DFT results

BaPt2Sn2 (I4/mmm) | r2SCAN+rVV10 | theoretical bandgap energy 0.00 eV
orthorhombic YTaN2O (Pmc21, #26) | evGW@r2SCAN | theoretical lowest direct bandgap 3.186 eV [lab value: YTaN2O (alloy, Pnma): band gap = 2.1 eV (diffuse reflectance)]
tetragonal LiNaSO4 (I-4, #82) | r2SCAN | formation energy per atom -1.99 eV per atom
orthorhombic Mg4ZnS2Se3 (Imm2, #44), -0.75% isotropic strain within the (001) plane | HSE06 | theoretical lowest direct bandgap 3.607 eV
orthorhombic Ba2SrS3 (Immm, #71) | PBEsol | formation energy per atom -2.16 eV per atom
orthorhombic Ca4SeTe3 (Cmmm, #65), under uniaxial strain of +3% in the [010] direction | PBEsol | ε(0) 13.9
orthorhombic In4NP3 (Amm2, #38) | r2SCAN | lowest zone-center optical phonon frequency (negative if imaginary) 51.21 cm⁻¹
MgAg2GeS4 (P-42m), on the lattice of MgAg2SnS4 | HSE06 | theoretical lowest direct bandgap 1.824 eV
hexagonal V4GePN2 (P-6m2, #187) | r2SCAN-L | formation energy per atom -0.85 eV per atom
cubic SnSe2 (Fd-3m, #227) | mBEEF | volume 27.6 Å^3/atom [lab value: SnSe2 (P-3m1): volume = 25.64 Å³/atom (diffraction)]
monoclinic Rh4As4Te3S (Cm, #8), same cell size and shape as Rh4As4Se3S | vdW-DF-cx | electronic DOS in a window of about ±0.4 eV centered on the Fermi energy 0.128 states/eV per atom
trigonal SrBi2O6 (P-31m, #162), under an applied pressure of 6 GPa | r2SCAN | lowest zone-center optical phonon frequency (negative if imaginary) 77.25 cm⁻¹ | average high-frequency dielectric constant 4.098 | mean long-wavelength refractive index 2.025 | birefringence Δn (n_e − n_o) -0.285
orthorhombic Hf3TaC4 (Pmmm, #47) | r2SCAN-L | theoretical bandgap energy 0.00 eV
trigonal Sn3Ge8Pb (P3m1, #156) | GFN1-xTB (tight binding) | B_0 62 GPa
AgHg2InSe3S (Cm) | PET-OMat-S (machine-learned potential) | transverse wave speed c_T in a polycrystalline solid 1.448 km s⁻¹ | θ_D from the mean sound velocity 157.8 K
rhombohedral Al4BAs5 (R3m, #160) | r2SCAN | a 3.901 Å | cell length c 48.13 Å | mass density 3.875 g/cm3 | average nearest-neighbor distance 2.342 Å